monoclinic Cu2YO4 (C2/c, #15), phosphorus incorporated on the oxygen sublattice, on 1 of 16 sublattice sites by r2SCAN -> a-axis length 8.062 Å, unit-cell parameter b 9.689 Å, lattice constant c 5.770 Å, mean dopant-site bond length (CN = 2) 1.860 Å, change in average atomic volume 6.287 %
orthorhombic CuCN2 (Cmcm, #63) by PBEsol+DMFT -> largest persistent d-electron local moment in the paramagnet 0.054 μ_B, largest instantaneous d-shell magnetic moment 0.582 μ_B, effective mass enhancement 1.079
α-PbO (P4/nmm), Zr substituting for Pb, 1 in 16 by HISS -> calculated maximum gap around the Fermi energy 2.099 eV, calculated HOMO-LUMO gap 0.000 eV; vs experiment: undoped PbO (α-PbO litharge, tetragonal, P4/nmm): band gap 1.92 eV
monoclinic Ni4Pt3PdFe4Co4 (C2/m, #12) by PBEsol -> crystallographic density Dx 11.98 g/cm³, average nearest-neighbor distance 2.536 Å, a-axis length 8.876 Å, unit-cell parameter b 10.36 Å, lattice constant c 5.075 Å, ∠(a, c) of the conventional cell 124.6 degrees
orthorhombic Al2AsSb (Pmc21, #26), (010) slab, 7.2 Å thick by HSE06 -> calculated direct band gap 1.300 eV
monoclinic Bi2Pd2TeSe (P21, #4) by optB88-vdW -> formation energy -0.3 eV atom⁻¹
monoclinic SnIn2CaTe4 (P2/m, #10), neutral calcium self-interstitial, supercell size: 32 atoms by r2SCAN -> largest host-atom relaxation distance 0.529 Å
MnAlGe (I4mm) by LDA -> calculated band gap Eg 0.3 eV; vs experiment: MnAlGe (P4/nmm): band gap 0 eV (metallic, no gap)
hexagonal NiCsI3 (P63/mmc, #194), (10-10) slab, 6.8 Å thick by PET-OMat-S+D3(BJ) (machine-learned potential) (remark: not the ground state) -> γ_surf 0.2 J m⁻²
Pd5Pt3Zn3 (Cm) by PET-OMAD-S (machine-learned potential) -> B0 189 GPa
rhombohedral AgLaSeTe (R-3m, #166) by HSE06 -> calculated direct band gap 2.291 eV
K2VBr6 (C2/m), (110) surface, 11.7 Å film by r2SCAN -> largest single-site spin moment (m_max) 1.083 μ_B